Computed values

1. lead niobium oxide PbNb2O6 in Pmma, at the lattice parameters of BaNb2O6: M06-SX calculated Eg^dir 4.148 eV, median photon energy of the optical transitions 7.348 eV
2. TeO2 in P42/mbc: M11 calculated Eg^dir 10.39 eV [experimental value: TeO2 (alpha-TeO2 (paratellurite), P41212): smallest direct gap 3.79 eV (powder, diffuse reflectance spectroscopy)]